r2SCAN predicts that Ir2La4S (space group C2/m) has a V/N of 31 Å^3/atom. r2SCAN gives CuHf2As4 (space group P-4m2) a V/N of 18 Å^3/atom. r2SCAN+rVV10 predicts that C13H9AgN4O3 (space group Cc) has a V/N of 10 Å^3/atom. r2SCAN gives TiNb2Cu (space group P4mm) a V/N of 16 Å^3/atom. r2SCAN gives ScCu3Zn6 (space group P21/c) a V/N of 14 Å^3/atom. r2SCAN predicts that Pb3Pu5 (space group I4/mcm) has a V/N of 29 Å^3/atom. r2SCAN+rVV10 gives ZnLa2Se (space group Cmcm) a V/N of 28 Å^3/atom. r2SCAN predicts that WNa5O6 (space group C2/m) has a V/N of 12 Å^3/atom. r2SCAN+rVV10 gives HgNa4Br4 (space group I4/m) a V/N of 30 Å^3/atom. In the lab, AlLaGe (I41md) shows a volume of 23.23 Å³/atom (diffraction). r2SCAN gives AlLaGe (space group I41md) a V/N of 24 Å^3/atom. r2SCAN gives NiCo (space group P-6m2) a V/N of 11 Å^3/atom. r2SCAN gives MnTiSi (space group P-62m) a V/N of 14 Å^3/atom. r2SCAN gives Ag4Pt4Pd (space group I4/mmm) a V/N of 16 Å^3/atom. r2SCAN predicts that HfZr4Zn3 (space group P4/mmm) has a V/N of 20 Å^3/atom. r2SCAN gives TaLiN2 (space group C2/c) a V/N of 10 Å^3/atom. r2SCAN gives CaSc2HfS6 (space group R3) a V/N of 22 Å^3/atom.